Calculated properties

[DFT-LDA] LuO2 (space group C2/m, monoclinic): volume per atom = 11.6 Å³ per atom
[BEEF-vdW] GaSnY6Zn4 (space group C2/m, monoclinic): formation enthalpy = -0.48 eV/atom
[HSE06 hybrid DFT] rock-salt MgSe (space group Fm-3m), -4.5% uniaxial strain along [111]: calculated direct gap E_g,dir = 3.291 eV; vs experiment: unstrained MgSe (zincblende, F-43m): band gap 4.0 eV
[CHGNet 0.3.0 (machine-learned potential)] copper germanium sulphide (space group Imm2, orthorhombic), +2.4% uniaxial strain along [001], other dimensions held: lowest zone-center optical phonon frequency (negative if imaginary) = 42.60 cm⁻¹
[PET-MAD-S 1.6 (machine-learned potential)] Ti2MoZr6N3 (space group C2/m), -2% uniaxial strain along [010]: lowest zone-center optical phonon frequency (negative if imaginary) = 83.56 cm⁻¹
[SevenNet-l3i5 (machine-learned potential)] CdGa2Te2Se2 (space group C2): volume per atom = 30.6 Å³ per atom
[HSE06 hybrid DFT] GaInK2O4 (space group P2/m, monoclinic): lowest zone-center optical phonon frequency (negative if imaginary) = 106.1 cm⁻¹
[r2SCAN meta-GGA] CdPb4STe4 (space group R-3m, rhombohedral): calculated direct gap E_g,dir = 0.995 eV
[DFT (PBEsol)] AgCu (space group Pmma, orthorhombic): volume per atom = 14.1 Å³ per atom
[PET-OMAD-S (machine-learned potential)] Ag3Se2TaTe2 (space group Cmm2, orthorhombic): shear modulus (VRH average) = 10.83 GPa, aggregate Young's modulus Y (VRH) = 28.04 GPa, Poisson's ratio (Hill) = 0.295, aggregate compressional wave velocity V_P = 2.421 km s⁻¹, v_t (polycrystal) = 1.305 km s⁻¹, Debye temperature Θ_D from the average sound velocity = 139.7 K
[GAM] SrRu2GeAs (space group I4mm): electronic density of states near the Fermi level (within about 0.4 eV) = 0.496 states/eV per atom
[r2SCAN meta-GGA] CuSe3SnY (space group Ama2, orthorhombic) (remark: doubtful): effective mass of electrons = 0.54 m_0
[sX-LDA] silicon monophosphide (space group R-3m, rhombohedral), +2% biaxial strain in the (0001) plane: calculated direct gap E_g,dir = 1.739 eV; vs experiment: unstrained SiP (Cmc21): band gap 1.71 eV
[DFT (PBEsol)] B2LuRu2 (space group I4/mmm, tetragonal): lowest zone-center optical phonon frequency (negative if imaginary) = 102.9 cm⁻¹
[PET-MAD-S 1.6 (machine-learned potential)] Mo2PtRh (space group Pmmm, orthorhombic): volume per atom = 14.8 Å³ per atom
[DFT (PBEsol)] caesium azide (space group P4/mmm, tetragonal): total (electronic + ionic) dielectric constant = 6.8